HfTi2Os3 in P4/mmm by PBEsol => phonon-limited resistivity at 300 K along the best direction 4.47 μΩ cm, ratio of the highest to the lowest resistivity by direction 1.04, phonon-limited resistivity at 77 K by Ziman's formula 0.53 μΩ cm, rise of the phonon-limited resistivity with temperature at 300 K 0.384 % per K, Drude lifetime of the electrons at 300 K 54.1 fs, plasma energy in PBEsol 4.46 eV
Pd5TlAs (palladium thallium arsenide) in P4/mmm, no. 123 by PBEsol => phonon-limited resistivity at 300 K along the best direction 9.62 μΩ cm, ratio of the highest to the lowest resistivity by direction 1.60, phonon-limited resistivity at 77 K by Ziman's formula 2.40 μΩ cm, rise of the phonon-limited resistivity with temperature at 300 K 0.35 % per K, Drude lifetime of the electrons at 300 K 38.7 fs, plasma energy in PBEsol 3.14 eV
LaRhN (lanthanum rhodium nitride) in P4/mmm, no. 123 by PBEsol => phonon-limited resistivity at 300 K along the best direction 4.08 μΩ cm, ratio of the highest to the lowest resistivity by direction 10.75, resistivity at 300 K of a square wire 8 nm wide 5.3 μΩ cm
LiSi in P4/mmm by PBEsol => phonon-limited resistivity at 300 K along the best direction 5.04 μΩ cm, ratio of the highest to the lowest resistivity by direction 2.11, phonon-limited resistivity at 77 K by Ziman's formula 0.44 μΩ cm, rise of the phonon-limited resistivity with temperature at 300 K 0.41 % per K, Drude lifetime of the electrons at 300 K 9.8 fs, plasma energy in PBEsol 9.03 eV
KBa2Ge2Cl in Cmmm, no. 65 by PBEsol => phonon-limited resistivity at 300 K along the best direction 36.29 μΩ cm, ratio of the highest to the lowest resistivity by direction 19.19, phonon-limited resistivity at 77 K by Ziman's formula 13.12 μΩ cm, rise of the phonon-limited resistivity with temperature at 300 K 0.35 % per K, Drude lifetime of the electrons at 300 K 18.1 fs, plasma energy in PBEsol 1.99 eV
ZrNi2Si2 (zirconium nickel silicide) in I4/mmm, no. 139 by PBEsol => phonon-limited resistivity at 300 K along the best direction 8.51 μΩ cm, ratio of the highest to the lowest resistivity by direction 1.79, resistivity at 300 K of a square wire 8 nm wide 16.6 μΩ cm
SrYS2 in P4/nmm by PBEsol => phonon-limited resistivity at 300 K along the best direction 43.69 μΩ cm, ratio of the highest to the lowest resistivity by direction 7.29, resistivity at 300 K of a square wire 8 nm wide 61.4 μΩ cm
PtAuSbTe3 in P3m1, no. 156 by r2SCAN => phonon-limited resistivity at 300 K along the best direction 27.95 μΩ cm, ratio of the highest to the lowest resistivity by direction 1.05, phonon-limited resistivity at 77 K by Ziman's formula in r2SCAN 5.98 μΩ cm, rise of the phonon-limited resistivity with temperature at 300 K in r2SCAN 0.34 % per K, Drude lifetime of the electrons at 300 K in r2SCAN 7.0 fs, plasma energy in r2SCAN 4.96 eV
TiTcSi4 (titanium technetium silicide) in P4/mmm, no. 123 by r2SCAN => phonon-limited resistivity at 300 K along the best direction 17.51 μΩ cm, ratio of the highest to the lowest resistivity by direction 4.35, phonon-limited resistivity at 77 K by Ziman's formula in r2SCAN 1.67 μΩ cm, rise of the phonon-limited resistivity with temperature at 300 K in r2SCAN 0.426 % per K, Drude lifetime of the electrons at 300 K in r2SCAN 14.2 fs, plasma energy in r2SCAN 3.82 eV
1T-platinum ditelluride by r2SCAN => phonon-limited resistivity at 300 K along the best direction 32.96 μΩ cm, ratio of the highest to the lowest resistivity by direction 1.02, phonon-limited resistivity at 77 K by Ziman's formula in r2SCAN 6.42 μΩ cm, rise of the phonon-limited resistivity with temperature at 300 K in r2SCAN 0.35 % per K, Drude lifetime of the electrons at 300 K in r2SCAN 11.6 fs, plasma energy in r2SCAN 3.55 eV; vs expt.: plasma energy 3.43 eV (in the basal plane, at 10 K, from infrared reflectivity, on a single crystal)
SrLaSe2 (strontium lanthanum selenide) in P4/nmm, no. 129 by PBEsol => phonon-limited resistivity at 300 K along the best direction 27.74 μΩ cm, ratio of the highest to the lowest resistivity by direction 23.85, resistivity at 300 K of a square wire 8 nm wide 48.7 μΩ cm
YAl2C2 in P-3m1 by PBEsol => phonon-limited resistivity at 300 K along the best direction 8.30 μΩ cm, ratio of the highest to the lowest resistivity by direction 17.39, phonon-limited resistivity at 77 K by Ziman's formula 1.05 μΩ cm, rise of the phonon-limited resistivity with temperature at 300 K 0.44 % per K, Drude lifetime of the electrons at 300 K 16.8 fs, plasma energy in PBEsol 4.91 eV
La2CF in P-3m1, no. 164 by PBEsol => phonon-limited resistivity at 300 K along the best direction 105.36 μΩ cm, ratio of the highest to the lowest resistivity by direction 5.09, phonon-limited resistivity at 77 K by Ziman's formula 20.09 μΩ cm, rise of the phonon-limited resistivity with temperature at 300 K 0.382 % per K, Drude lifetime of the electrons at 300 K 7.8 fs, plasma energy in PBEsol 2.08 eV
BaPtAs (barium platinum arsenide) in P63/mmc, no. 194 by r2SCAN => phonon-limited resistivity at 300 K along the best direction 50.98 μΩ cm, ratio of the highest to the lowest resistivity by direction 18.20, phonon-limited resistivity at 77 K by Ziman's formula in r2SCAN 16.30 μΩ cm, rise of the phonon-limited resistivity with temperature at 300 K in r2SCAN 0.34 % per K, Drude lifetime of the electrons at 300 K in r2SCAN 3.3 fs, plasma energy in r2SCAN 4.43 eV
Ta2Te (tantalum telluride) in P4/nmm, no. 129 by r2SCAN => phonon-limited resistivity at 300 K along the best direction 182.55 μΩ cm, ratio of the highest to the lowest resistivity by direction 3.99, phonon-limited resistivity at 77 K by Ziman's formula in r2SCAN 48.01 μΩ cm, rise of the phonon-limited resistivity with temperature at 300 K in r2SCAN 0.35 % per K, Drude lifetime of the electrons at 300 K in r2SCAN 4.1 fs, plasma energy in r2SCAN 2.23 eV
SrTl2 intermetallic in P63/mmc, no. 194 by PBEsol => phonon-limited resistivity at 300 K along the best direction 38.35 μΩ cm, ratio of the highest to the lowest resistivity by direction 1.30, phonon-limited resistivity at 77 K by Ziman's formula 9.56 μΩ cm, rise of the phonon-limited resistivity with temperature at 300 K 0.339 % per K, Drude lifetime of the electrons at 300 K 13.9 fs, plasma energy in PBEsol 2.91 eV
NaBa3N (sodium barium nitride) in P63/mmc, no. 194 by r2SCAN => phonon-limited resistivity at 300 K along the best direction 33.86 μΩ cm, ratio of the highest to the lowest resistivity by direction 1.49, phonon-limited resistivity at 77 K by Ziman's formula in r2SCAN 8.02 μΩ cm, rise of the phonon-limited resistivity with temperature at 300 K in r2SCAN 0.35 % per K, Drude lifetime of the electrons at 300 K in r2SCAN 17.7 fs, plasma energy in r2SCAN 2.69 eV
LaPd2SiP in I4mm by r2SCAN => phonon-limited resistivity at 300 K along the best direction 14.96 μΩ cm, ratio of the highest to the lowest resistivity by direction 2.13, phonon-limited resistivity at 77 K by Ziman's formula in r2SCAN 4.10 μΩ cm, rise of the phonon-limited resistivity with temperature at 300 K in r2SCAN 0.36 % per K, Drude lifetime of the electrons at 300 K in r2SCAN 10.1 fs, plasma energy in r2SCAN 4.59 eV
ZrNbCAs in P-3m1 by PBEsol => phonon-limited resistivity at 300 K along the best direction 17.56 μΩ cm, ratio of the highest to the lowest resistivity by direction 1.00, phonon-limited resistivity at 77 K by Ziman's formula 1.59 μΩ cm, rise of the phonon-limited resistivity with temperature at 300 K 0.43 % per K, Drude lifetime of the electrons at 300 K 28.5 fs, plasma energy in PBEsol 3.12 eV
NaRuP (sodium ruthenium phosphide) in P4/nmm, no. 129 by PBEsol => phonon-limited resistivity at 300 K along the best direction 11.69 μΩ cm, ratio of the highest to the lowest resistivity by direction 13.35, phonon-limited resistivity at 77 K by Ziman's formula 2.10 μΩ cm, rise of the phonon-limited resistivity with temperature at 300 K 0.39 % per K, Drude lifetime of the electrons at 300 K 30.9 fs, plasma energy in PBEsol 3.06 eV
La2OsN4 (lanthanum osmium nitride) in I4/mmm, no. 139 by r2SCAN => phonon-limited resistivity at 300 K along the best direction 25.31 μΩ cm
TcRh2 intermetallic in P-6m2, no. 187 by PBEsol => phonon-limited resistivity at 300 K along the best direction 7.46 μΩ cm, ratio of the highest to the lowest resistivity by direction 2.61, phonon-limited resistivity at 77 K by Ziman's formula 1.07 μΩ cm, rise of the phonon-limited resistivity with temperature at 300 K 0.378 % per K, Drude lifetime of the electrons at 300 K 10.2 fs, plasma energy in PBEsol 7.15 eV
YMgIn intermetallic in P-62m, no. 189 by PBEsol => phonon-limited resistivity at 300 K along the best direction 23.96 μΩ cm, ratio of the highest to the lowest resistivity by direction 2.56, phonon-limited resistivity at 77 K by Ziman's formula 7.28 μΩ cm, rise of the phonon-limited resistivity with temperature at 300 K 0.35 % per K, Drude lifetime of the electrons at 300 K 43.5 fs, plasma energy in PBEsol 1.67 eV
KRu2As2 (potassium ruthenium arsenide) in I4/mmm, no. 139 by PBEsol => phonon-limited resistivity at 300 K along the best direction 14.30 μΩ cm, ratio of the highest to the lowest resistivity by direction 4.10, phonon-limited resistivity at 77 K by Ziman's formula 3.05 μΩ cm, rise of the phonon-limited resistivity with temperature at 300 K 0.37 % per K, Drude lifetime of the electrons at 300 K 20.3 fs, plasma energy in PBEsol 3.55 eV